Calculated properties

According to HSE06, alpha-cristobalite GeO2 (P41212) (-1.5% biaxial strain in the (100) plane) has a computed minimum direct band gap of 5.462 eV. In experiments on unstrained GeO2 (rutile, P42/mnm), the band gap is 4.6 eV (single crystal, spectroscopic ellipsometry).
According to GW (G0W0@HSE06), Si₃Sn (R3m) has a computed minimum direct band gap of 1.166 eV.
According to LDA, BaPtF6 (R-3m) has a computed minimum direct band gap of 2.493 eV.
At the HSE03 level, BaMgTe₂ (Cmcm) shows a computed minimum direct band gap of 2.260 eV.
According to mBJ, MgSe (R3m) (-1.6% uniaxial strain along [1-100]) has a computed minimum direct band gap of 4.051 eV. Experimentally, unstrained MgSe (zinc blende, F-43m) has a band gap of 4.05 eV (300 K).
At the HSE06+D3 level, Au₂Se₃Si (Cmc2₁) shows a computed minimum direct band gap of 2.362 eV.
At the HSE06 level, Al₂As₅BGaIn (Cm) (+2% biaxial strain in the (001) plane) shows a computed minimum direct band gap of 1.276 eV, an energy relative to the unstrained structure of 7.248 meV/atom and a half-trace of the in-plane stress tensor (compression negative) of 2.606 GPa.
According to B3PW91, YAlO3 (R-3c) (-1.2% biaxial strain in the (0001) plane) has a computed minimum direct band gap of 7.216 eV.
At the M11 level, AlGaN₄Sc₂ (I-4) shows a computed minimum direct band gap of 9.209 eV.
According to sX-LDA, AlBiGaP (Pmm2) (remark: doubtful: the gap is so narrow that the bands may be crossed or inverted) has a computed minimum direct band gap of 0.022 eV.
According to HSE06, RbScTe₂ (R-3m) has a computed minimum direct band gap of 2.289 eV and a harmonic mean of the directional hole effective masses of 0.309 m0.
According to LAK, Al₄InNP₄ (R3m) has a computed minimum direct band gap of 0.453 eV.
At the HSE06 level, Ru₂SiZr (Fm-3m) (-3% uniaxial strain along [001], other dimensions held) shows a computed minimum direct band gap of 0.758 eV.
At the r²SCAN+D3(BJ)-ATM level, MgAg2TiS4 (I-4) shows a computed minimum direct band gap of 1.969 eV.
At the HSE06 level, AgInS₅Zn₃ (P1) (at 3 GPa) shows a computed minimum direct band gap of 2.571 eV.
According to GW (G0W0@PBEsol), Li2SnGeSe2S2 (Fmm2) has a computed minimum direct band gap of 2.300 eV.
At the HSE06 level, α-AgAlO₂ (-1.5% uniaxial strain along [1-100]) shows a computed minimum direct band gap of 4.146 eV.
According to r²SCANh, BaCa₂P₂ (P-3m1) (+3% uniaxial strain along [11-20], other dimensions held) has a computed minimum direct band gap of 2.383 eV, an energy relative to the unstrained structure of 6.367 meV/atom and a σ (uniaxial, tension positive) of 2.158 GPa.
At the PBEsol level, BaO₄Sr (Cmmm) (+1% biaxial strain in the (100) plane) shows a computed minimum direct band gap of 2.438 eV.
At the OFR2 level, AsSe₃Tl₃ (R3m) (at 0.5 GPa) shows a computed minimum direct band gap of 0.527 eV. As measured, AsSe3Tl3 (R3m) at ambient pressure has a band gap of 1.3 eV.
At the evGW0@r²SCAN level, vacancy-ordered double perovskite Rb2SnCl6 (Fm-3m) (+2% uniaxial strain along [001]) shows a computed minimum direct band gap of 5.733 eV. In the lab, unstrained Rb2SnCl6 (Fm-3m) shows an optical gap of 4.42 eV (powder, diffuse reflectance).
At the HISS level, downeyite (O₂Se) (+2.25% shear strain between [110] and [001]) shows a computed minimum direct band gap of 6.119 eV.
According to LDA, SnTe (Pnma) (remark: doubtful) has a computed minimum direct band gap of 0.667 eV. In experiments on SnTe (NaCl type, Fm-3m), the band gap is 0.18 eV (at L).
According to r²SCAN, CsKSe (C2/m) (on the lattice of CsTlSe) has a computed minimum direct band gap of 1.788 eV.